DFT results

Crystal & Space group & Case & Method & Remark & Result & measured \\
\hline
ordered Sn$_{0.5}$Ge$_{0.5}$ & P6$_3$mc, no. 186 & - & DFT-PBEsol & - & speed of sound (longitudinal, polycrystalline) 4.133 km/s; aggregate shear-wave velocity V$_S$ 2.382 km/s; Debye temperature from elastic wave velocities 257.8 K & - \\
2H-SiC & P6$_3$mc, no. 186 & starting from the wurtzite structure & DFT-PBE & doubtful: it includes the strain energy of another functional's geometry & formation energy -0.27 eV atom⁻¹ & SiC (phase not stated): formation enthalpy -65.3 kJ/mol (298 K, marked uncertain) \\
HfPtSe2Te2 & P2/m & at 3 GPa & MACE-MPA-0 (machine-learned potential) & - & average volume per atom 24.7 Å³/atom & - \\
Cu$_3$Co$_3$WO$_8$ & R$\bar{3}$m, no. 166 & - & PBE+U & - & formation energy -1.17 eV atom⁻¹ & - \\
ordered GaAs$_{0.8}$Sb$_{0.2}$ & Cm, no. 8 & uniaxial strain ε = +3% along [010] & PET-OMat-S (machine-learned potential) & - & elastic strain energy 6.019 meV/atom; tension-positive uniaxial stress 2.545 GPa & - \\
fluorite-type SiO$_2$ & - & - & MACE-MPA-0 (machine-learned potential) & - & average volume per atom 8.0 Å³/atom & SiO2 (P3221): volume 12.56 Å³/atom (diffraction) \\
ordered Si$_{0.5}$Ge$_{0.5}$ & Cm, no. 8 & - & HSE06@PBE & - & calculated bandgap 1.07 eV & Si0.5Ge0.5 (alloy, amorphous): optical gap 1.43 eV (film, hydrogenated a-Si,Ge:H, about 50 at.% Ge, magnetron sputtered, Tauc plot) \\
Ga$_2$GeSiO$_7$ & Cm, no. 8 & at the lattice parameters of In$_2$GeSiO$_7$ & DFT-PBEsol & - & average distance from each atom to its closest neighbor 1.776 Å; average Ga-site bond length (6 nearest neighbors) 2.140 Å & - \\
pyrochlore Y$_2$Hf$_2$O$_7$ & Fd$\bar{3}$m, no. 227 & uniaxial strain ε = +2% along [001] & DFT (r2SCAN) & - & average volume per atom 13.0 Å³/atom & - \\
ordered Sn$_{0.5}$Ge$_{0.5}$Te & - & freestanding sheet & MS2 & - & VBM depth below vacuum 4.53 eV & - \\
Ta$_2$AgAl & Pmmm, no. 47 & - & DFT-PBE & - & average volume per atom 17.3 Å³/atom & - \\
Al$_8$P$_4$Sb$_3$As & R3m, no. 160 & -3% isotropic strain within the (0001) plane & PET-OMAD-S (machine-learned potential) & - & elastic strain energy 18.79 meV/atom; avg. in-plane stress (+ = tension) -4.324 GPa & - \\
orthorhombic Ba$_2$SiO$_4$ & - & at a pressure of 4 GPa & PET-MAD-S 1.6 (machine-learned potential) & - & average volume per atom 15.3 Å³/atom & Ba2SiO4 (Pnma) at ambient pressure: volume 15.84 Å³/atom (diffraction) \\
Bi$_2$Mn$_2$O$_3$Se$_2$ & I4/mmm, no. 139 & uniaxial strain ε = +3% along [100] & r2SCAN+rVV10 & not the ground state & calculated bandgap 0.00 eV & - \\
TiTaW$_2$ & P$\bar{3}$m1, no. 164 & uniaxial strain ε = +2% along [11$\bar{2}$0] & PET-OMAD-S (machine-learned potential) & - & average volume per atom 16.2 Å³/atom & - \\
Ti$_3$Mo$_3$Al$_2$C$_4$ & P3m1, no. 156 & - & MACE-MPA-0 (machine-learned potential) & - & lowest optical phonon frequency at Γ (imaginary shown as negative) 63.04 cm⁻¹ & - \\